r2SCAN run on ordered KIn0.5Ga0.5Sb (Cm) finished: atomic volume = 34.5 Å^3/atom
MS2 run on CaGa2S4 (I422) finished: atomic volume = 22.0 Å^3/atom [experiment: CaGa2S4 (P21/c): volume = 22.55 Å³/atom (270 K, diffraction)]
PBEsol run on Pb4ZnS4Te (I4/m) finished: atomic volume = 25.2 Å^3/atom
rev-vdW-DF2 run on ordered Bi4Se0.5S2.5 (C2/m) finished: atomic volume = 28.7 Å^3/atom
r2SCAN run on Cu3IrIn8 (Pm-3m), at 3 GPa finished: atomic volume = 20.3 Å^3/atom
HSE06 run on TaWIr3Co3 (Amm2), at 5 GPa finished: atomic volume = 13.4 Å^3/atom
HSE06 run on NaBiS2 (Pm) finished: atomic volume = 24.2 Å^3/atom
vdW-DF-cx run on LiIrSe2 (P-3m1), at 4 GPa finished: atomic volume = 17.2 Å^3/atom
vdW-DF-C09 run on Mg4Ta2Pd3Pt3 (P4/mmm) finished: atomic volume = 15.6 Å^3/atom
r2SCAN run on InGa6P3As4 (R3m) finished: atomic volume = 22.4 Å^3/atom
SevenNet-0 (machine-learned potential) run on AgNi3Al4 (P4/mmm) finished: atomic volume = 13.1 Å^3/atom
HSE06 run on Ga3AlN3P (R3m), -1.5% biaxial strain in the (0001) plane finished: atomic volume = 12.8 Å^3/atom